Calculated properties

PET-OMAD-S (machine-learned potential) run on HgTe in P3221, -2% biaxial strain in the (11-20) plane finished: V/N = 29.3 Å3/atom; vs measured: unstrained HgTe (F-43m): volume = 33.70 Å³/atom (diffraction)
PET-OMAD-S (machine-learned potential) run on Ta2MoSi in P42/mmc finished: V/N = 15.6 Å3/atom
HSE06 run on tetragonal LiBaAgVSe4 in I-4 finished: V/N = 26.4 Å3/atom
mBEEF run on rhombohedral Ti3S in R-3c finished: V/N = 16.9 Å3/atom
HSE06 run on monoclinic BaLaH5 in C2/c finished: V/N = 16.2 Å3/atom
r²SCAN-L run on orthorhombic VNbSiGe in Pmm2 finished: V/N = 15.3 Å3/atom
HSEsol run on HfRuRhGa in F-43m, +4.5% biaxial strain in the (001) plane finished: V/N = 15.6 Å3/atom
r²SCAN run on orthorhombic Ca2Mg4PdPt3 in Amm2 finished: V/N = 20.5 Å3/atom
LDA run on KRbS in P63/mmc finished: V/N = 28.2 Å3/atom
PBEsol run on Pt2Cu5Ni in I4/mmm, -1% biaxial strain in the (100) plane finished: V/N = 12.1 Å3/atom
M06-SX run on Hg3SSe2 in Cc finished: V/N = 28.3 Å3/atom
r²SCAN run on orthorhombic Zr2Al3Ge in Pmm2 finished: V/N = 18.1 Å3/atom